DFT results

| Formula | Symmetry | Case | Functional | Remark | Result | experiment |
|---|---|---|---|---|---|---|
| Ni2CoAl3 | P4/mmm, No. 123 | - | WC | - | volume 11.7 Å³ per atom | - |
| MoTi2SnS8 | P3m1, No. 156 | - | DFT-HSE06 | - | density of states within about 0.4 eV of the Fermi level 0.157 states/eV per atom | - |
| RbMgIrCl6 | P312 | - | DD-r2SCANH | - | calculated smallest direct gap 5.705 eV; median energy of the optical transitions 12.75 eV | - |
| Hf4Fe3Co | Pmmm, No. 47 | - | SevenNet-l3i5 (machine-learned potential) | - | formation energy -0.40 eV per atom | - |
| Hf2MoSe4Te2 | P-6m2 | on the lattice of W2MoSe4Te2 | r2SCAN+rVV10 | - | density of states within about 0.2 eV of the Fermi level 0.248 states/eV per atom | - |
| Sr3HfTiMnO9 | P3m1 | - | DFT-PBEsol | - | magnetic moment 0.20 μB per atom | - |
| TiTa2SiC4 | R3m | - | SevenNet-l3i5 (machine-learned potential) | - | elastic constant C44 108.3 GPa; Poisson's ratio (Hill average) 0.308; longitudinal speed of sound in a polycrystal 6.462 km/s; transverse speed of sound in a polycrystal 3.406 km/s; elastic Debye temperature 520.3 K | - |
| CrRh4RuAl2 | P4/mmm, No. 123 | - | DFT-PBEsol | - | density 9.629 g/cm³; mean distance to the nearest neighbour 2.618 Å; lattice constant a 3.857 Å; lattice constant c 7.172 Å; mean distance from the Ru site to its 8 nearest neighbours 2.664 Å | - |
| PdAuCu3 | C2/c | - | DFT-r2SCAN | - | density of states within about 0.2 eV of the Fermi level 0.289 states/eV per atom | - |
| Nb8Au | I4/mmm, No. 139 | -1% biaxial strain in the (001) plane | DFT-PBEsol | - | density of states within about 0.2 eV of the Fermi level 0.867 states/eV per atom; energy relative to the unstrained cell 3.155 meV/atom; mean in-plane stress, positive in tension -2.758 GPa | - |
| Ag2PbSiO4 | I-4, No. 82 | - | DFT-r2SCAN | - | density 7.413 g/cm³; mean distance to the nearest neighbour 1.937 Å; lattice constant a 6.165 Å; lattice constant c 6.071 Å; mean distance from the Pb site to its 4 nearest neighbours 2.461 Å | - |
| Be4FeGe | F-43m, No. 216 | - | DFT-r2SCAN | - | volume 8.7 Å³ per atom | - |
| SnGe3Se3Te | Amm2, No. 38 | - | r2SCAN0 | - | calculated smallest direct gap 1.173 eV; median energy of the optical transitions 2.591 eV | - |
| Mg3CdZn2Se6 | Cm | on the lattice of Mg3CdZn2S6 | DFT-r2SCAN | - | electron effective mass 0.19 electron masses | - |
| BeZrIrAl | P-42m, No. 111 | - | r2SCAN-L | - | reflectance at 589 nm 49.79 %; refractive index at 589 nm 4.160; extinction coefficient at 589 nm 2.553; refractive index at 193 nm 1.595; extinction coefficient at 193 nm 2.574 | - |
| Mg3Cd2HgTe6 | Cm | +3% uniaxial strain along [100] | M06-SX | - | calculated band gap 1.88 eV | - |
| Zr3TaSe8 | P2/m | - | rev-vdW-DF2 | doubtful: it includes the strain energy of another functional's geometry | energy relative to the R-3m order 5.146 meV/atom | - |
| ScAgHfS4 | Imma, No. 74 | - | DFT-HSE06 | - | lattice constant a 7.524 Å; lattice constant b 7.604 Å; lattice constant c 10.73 Å; density 4.972 g/cm³; mean distance to the nearest neighbour 2.525 Å; shortest distance from Hf to its first shell of neighbours 2.526 Å | - |
| InAlAs2 | P3m1 | - | DFT-PBEsol | - | volume 25.4 Å³ per atom | - |
| Mn8Ge | I4/mmm, No. 139 | +0.8% biaxial strain in the (001) plane | HSEsol | - | density of states within about 0.2 eV of the Fermi level 0.521 states/eV per atom; energy relative to the unstrained cell 1.582 meV/atom; mean in-plane stress, positive in tension 2.722 GPa | - |
| Ag3Co3Al | R3m, No. 160 | no spin | DFT-PBEsol | - | volume 13.4 Å³ per atom | - |
| C40 NbSi2 | P6422 | - | DFT-PBEsol | - | bulk modulus 188 GPa | bulk modulus 191.5 GPa (single crystal, resonant ultrasound spectroscopy) |
| TaNbCo4Mo2 | P-4m2, No. 115 | on the lattice of TaNbW4Mo2 | OFR2 | - | magnetic moment 1.12 μB per atom | - |
| BiSbO2Se | Cmmm, No. 65 | -2.25% biaxial strain in the (001) plane | DFT-r2SCAN | - | volume 17.3 Å³ per atom | - |